DFT results

ordered GeZr0.5Ti0.5O3 in P4mm, tetragonal
functional: GGA-PBE
atomic volume: 13.9 A^3/atom

CsCl-type LaAg in Pm-3m, cubic
functional: r²SCAN
atomic volume: 27.8 A^3/atom
experiment: volume 26.58 Å³/atom (diffraction)

ordered CdSe0.25S0.25Te0.5 in Pm, monoclinic
functional: PET-OMat-S (machine-learned potential)
atomic volume: 32.0 A^3/atom

TaAl2 in P6222
functional: r2SCAN+SOC
atomic volume: 16.6 A^3/atom

ordered In0.5Ga0.25Al0.25N in I-4, tetragonal
functional: GGA-PBEsol
atomic volume: 13.0 A^3/atom

ScTaInC in P63mc, hexagonal, +1.6% biaxial strain parallel to (0001)
functional: PET-OMAD-S (machine-learned potential)
atomic volume: 16.6 A^3/atom

CuO2 in Cmcm
functional: DFT-LDA
atomic volume: 8.7 A^3/atom
experiment: CuO2 (Fmmm): volume 18.93 Å³/atom (diffraction)

ordered Cd0.5Zn0.5Ga2O4 in C2/m, monoclinic, +1% biaxial strain parallel to (001)
functional: GGA-PBE
atomic volume: 11.5 A^3/atom

La2Ag2ZnSn in Pc, monoclinic
functional: r²SCAN
atomic volume: 25.1 A^3/atom

La3PbN in Pm-3m, cubic, under 1 GPa
functional: PBE+D3
atomic volume: 25.9 A^3/atom

CuWS4 in P-1, triclinic
functional: r²SCAN
atomic volume: 19.2 A^3/atom

Ti3IrSi4 in Pm, monoclinic
functional: MACE-MPA-0 (machine-learned potential)
atomic volume: 14.3 A^3/atom